Calculated properties

formula & symmetry & case & experimental value & method & remark & highest Γ-point phonon frequency [cm-1] \\
\hline
Cs$_{2}$BiOF$_{5}$ & #107 & on the lattice of Cs2VOF5 & - & r2SCAN & without LO-TO splitting & 695 \\
CdSn$_{4}$S$_{5}$ & #79 & - & - & r2SCAN & doubtful: this method may have relaxed the cell to another structure than the given one; without LO-TO splitting & 236 \\
Sr$_{2}$TeBr$_{2}$ & #166 & +1.5% uniaxial strain along [0001] & - & MACE-MPA-0+D3(BJ) (machine-learned potential) & without LO-TO splitting & 152 \\
CsSrCO$_{3}$F & #187 & +0.75% biaxial strain in the (11-20) plane & - & r2SCAN & without LO-TO splitting & 1448 \\
CrGeF$_{6}$ & #148 & - & - & MACE-MPA-0 (machine-learned potential) & doubtful: this method may have relaxed the cell to another structure than the given one; without LO-TO splitting & 599 \\
CdHg$_{2}$ZnS$_{4}$ & #8 & - & - & PBEsol & without LO-TO splitting & 311 \\
YNi2Si2 & I4/mmm & +2% biaxial strain in the (110) plane, other dimensions held & - & r2SCAN & without LO-TO splitting & 346 \\
CsK2Br3 & Immm & at 2 GPa & - & r2SCAN & without LO-TO splitting & 146 \\
Ca$_{2}$AuBi & #225 & -1.5% biaxial strain in the (001) plane & - & PBEsol & without LO-TO splitting & 183 \\
MgHfZnGa & #47 & +2.25% biaxial strain in the (010) plane & - & PBEsol & without LO-TO splitting & 285 \\
SrO$_{2}$ & #63 & -3% uniaxial strain along [100], other dimensions held & unstrained SrO2 (I4/mmm): highest zone-centre phonon = 865 cm⁻¹ (powder, Raman) & r²SCAN+D4 & without LO-TO splitting & 898 \\
La$_{2}$Zn$_{2}$AsSbO$_{2}$ & #99 & +0.8% biaxial strain in the (001) plane & - & GAM & without LO-TO splitting & 365 \\